Computed values

Calculations on the (010) surface of B2NAs (space group C2/m) (5.2 Å film) with PBE yield a calculated smallest direct gap of 0.522 eV. With PBEsol, we obtain for a (0001)-oriented film of Y$_{2}$O$_{3}$ (about 10 Å thick) a calculated smallest direct gap of 2.624 eV. With HSE06, we obtain for a 2D sheet of InGaSeTe (space group R3m) (3 layers) a calculated smallest direct gap of 0.767 eV. Calculations on a (001)-oriented film of ZrSiO$_{4}$ (about 13 Å thick) with HSE06@PBE yield a calculated smallest direct gap of 6.344 eV. Experimentally, bulk GaN (zincblende, F-43m) has a band gap of 3.23 eV (direct, modulated photoreflectance). Calculations on the cubic GaN(110) surface (4.8 Å film) with PBE0@PBE yield a calculated smallest direct gap of 3.518 eV. Calculations on the (11-20) surface of Al4P3Sb (space group R3m) (9.9 Å film) with PBEsol yield a calculated smallest direct gap of 0.667 eV. Calculations on a sheet of ZnCl2 (space group R-3m) (3 layers) with HSE06@PBE yield a calculated smallest direct gap of 5.796 eV. With HSE06@PBE, we obtain for the ordered Ba$_{0.5}$Sr$_{0.5}$O(11$\bar{2}$0) surface (space group R$\bar{3}$m) (3.8 Å film) a calculated smallest direct gap of 3.227 eV. With LDA, we obtain for a 2D sheet of ordered Hf$_{0.75}$Zr$_{0.25}$S$_{2}$ (space group P$\bar{3}$m1) (1 layer) a calculated smallest direct gap of 0.933 eV. In experiments on AgGaO2 (β, cristobalite structure, Pna21), the band gap is 2.18 eV. Calculations on alpha-AgGaO$_{2}$ (space group R$\bar{3}$m) with HSE06@PBE yield a calculated smallest direct gap of 3.409 eV. With r2SCAN, we obtain for the ordered In$_{0.5}$Al$_{0.5}$Sb(11$\bar{2}$0) surface (space group P3m1) (6.7 Å film) a calculated smallest direct gap of 1.178 eV. In experiments on bulk LaAlO3 (perovskite, R-3c), the band gap is 5.6 eV. With PW91, we obtain for the (100) surface of LaAlO3 (space group I4/mcm) (10.8 Å film) a calculated smallest direct gap of 3.796 eV. Calculations on the (11-20) surface of Pb3S2Se (space group P-3m1) (4.2 Å film) with HSE06 yield a calculated smallest direct gap of 2.525 eV. In the lab, SnO2 (P42/mnm) shows a band gap of 3.6 eV (300 K, optical). Calculations on SnO$_{2}$ (space group P$\bar{3}$m1) with HSE06@PBE yield a calculated smallest direct gap of 3.313 eV. Calculations on a (010)-oriented film of Ga$_{2}$AlP$_{3}$ (about 12 Å thick ({110} on the underlying cubic axes)) with revPBE yield a calculated smallest direct gap of 1.845 eV. With PBEsol, we obtain for the LaAgO$_{2}$(11$\bar{2}$0) surface (space group R$\bar{3}$m) (3.8 Å film) a calculated smallest direct gap of 2.996 eV. With GLLB-SC, we obtain for the ordered GeS$_{0.5}$Te$_{0.5}$(11$\bar{2}$0) surface (space group R3m) (6.0 Å film) a calculated smallest direct gap of 1.103 eV. With PBEsol, we obtain for Sr$_{2}$ScVO$_{6}$ (space group I4/m) a calculated smallest direct gap of 1.431 eV. Calculations on ordered Ge$_{0.5}$Si$_{0.5}$O$_{2}$ (space group Pmn2$_{1}$) with PBE yield a calculated smallest direct gap of 2.818 eV. With PBE+D3(BJ), we obtain for the (11-20) surface of Ga2Al3As4Sb (space group R3m) (8.3 Å film) a calculated smallest direct gap of 1.382 eV. With HSE06@PBE, we obtain for the GaAl$_{4}$P$_{4}$As(010) surface (space group Cm) (3.9 Å film) a calculated smallest direct gap of 3.003 eV. When Ba2BiTaO6 (R-3) is measured, the band gap is 3.2 eV (film, 40 nm, optical absorption). Calculations on the Ba$_{2}$BiTaO$_{6}$(010) surface (space group C2/m) (9.0 Å film) with AM05 yield a calculated smallest direct gap of 0.994 eV. Calculations on the SrCaSi(010) surface (space group Pnma) (9.8 Å film) with PBE yield a calculated smallest direct gap of 0.629 eV. In the lab, bulk SiO2 (P42/mnm) shows an optical gap of 8.75 eV (single crystal, 290 K, optical absorption threshold). With HSE06@PBE, we obtain for the (0001) surface of alpha-quartz SiO2 (space group P3121) (5.5 Å film) a calculated smallest direct gap of 5.441 eV. Calculations on the ordered Cs$_{0.5}$Rb$_{0.5}$O(100) surface (space group Imm2) (8.4 Å film) with PBE yield a calculated smallest direct gap of 0.906 eV. Calculations on the ordered Sn$_{0.5}$Ge$_{0.25}$Si$_{0.25}$(11$\bar{2}$0) surface (space group R3m) (6.4 Å film, hydrogen-capped) with PBE+D3 yield a calculated smallest direct gap of 1.427 eV. Calculations on a 2D sheet of PtSnMoSe$_{6}$ (space group R3) (2 layers) with rev-vdW-DF2 (remark: doubtful: the cells may differ in a second way, such as a distortion that only some of them made, so their differences needn't come from the stated change) yield a calculated smallest direct gap of 0.419 eV. Experimentally, ZnSnSb2 (I-42d) has a band gap of 0.4 eV. With HSE03, we obtain for chalcopyrite-type ZnSnSb$_{2}$ a calculated smallest direct gap of 0.428 eV. With HSE06@PBE, we obtain for the ordered CdSe$_{0.25}$Te$_{0.75}$(010) surface (space group Cm) (4.6 Å film) a calculated smallest direct gap of 2.835 eV. With HSE03, we obtain for a (11$\bar{2}$0)-oriented film of CdS (about 8 Å thick, with Te for the outermost S) a calculated smallest direct gap of 2.483 eV. Measurements on CaO (Fm-3m) find a smallest direct gap of 6.88 eV (NaCl type, single crystal, 2 K, direct gap at X point). With PBEsol+D3(BJ), we obtain for rock-salt CaO a calculated smallest direct gap of 3.980 eV. Calculations on the ordered AlP$_{0.5}$Sb$_{0.5}$(11$\bar{2}$0) surface (space group P3m1) (4.1 Å film) with HSEsol yield a calculated smallest direct gap of 2.505 eV.